With MS-PBEl, we obtain for HfVGe2 (Imm2) (remark: doubtful: the cell isn't fully relaxed) a volume of 17.6 Å³/atom.
With PET-OMAD-S (machine-learned potential), we obtain for Sn$_3$N$_4$ (tin(IV) nitride) (R$\bar{3}$m, No. 166) a volume of 12.9 Å³/atom.
With PBEsol+D3, we obtain for B1 magnesium selenide (-2% uniaxial strain along [111]) a volume of 19.6 Å³/atom.
With DFT (r2SCAN), we obtain for SnSi3Ge6 (Cm) a volume of 23.0 Å³/atom.
With SevenNet-l3i5 (machine-learned potential), we obtain for ordered Cs$_{0.5}$RbNa$_{1.5}$As (R$\bar{3}$m, No. 166) a volume of 39.6 Å³/atom.
With PBEsol+U, we obtain for PbTiO$_3$ (PTO) (Imma, No. 74) a volume of 13.2 Å³/atom. In the lab, PbTiO3 (P4mm) shows a volume of 12.68 Å³/atom (298 K, diffraction).
Calculations on Cs$_2$CaCl$_4$ (I4/mmm, No. 139) with PBEsol+D3 yield a volume of 34.1 Å³/atom.
Calculations on YCuTe2 (P2/m) with DFT (r2SCAN) yield a volume of 28.1 Å³/atom.
With hybrid DFT (HSE06), we obtain for ordered ReSTe$_{0.75}$Se$_{0.25}$ (R3m, No. 160) a volume of 20.7 Å³/atom.
Calculations on VWGe2Si2 (C2/m) with DFT (PBEsol) yield a volume of 13.7 Å³/atom.
With LC-ωPBE, we obtain for NaIrS$_2$ (R$\bar{3}$m, No. 166) a volume of 20.4 Å³/atom.
Calculations on Mn$_2$RuSi (F$\bar{4}$3m, No. 216) with DFT (r2SCAN) (remark: doubtful: the run may have ended in a false, metastable or unconverged electronic or spin state) yield a volume of 13.3 Å³/atom.
With optPBE-vdW, we obtain for ordered Cs$_{0.5}$Na$_{0.5}$MgSb$_{0.25}$As$_{0.75}$ (I4mm, No. 107) a volume of 31.0 Å³/atom.
With DFT (PBEsol), we obtain for YScCdAg (P4mm, No. 99) a volume of 22.1 Å³/atom.
With DFT (PBEsol), we obtain for Bi$_2$RuAlO$_6$ (R$\bar{3}$, No. 148) a volume of 11.5 Å³/atom.
Calculations on Sr$_2$FeWO$_6$ (strontium iron tungstate) (Fm$\bar{3}$m, No. 225) with DFT (PBEsol) yield a volume of 12.3 Å³/atom. In the lab, Sr2FeWO6 (P21/c) shows a volume of 12.57 Å³/atom (diffraction).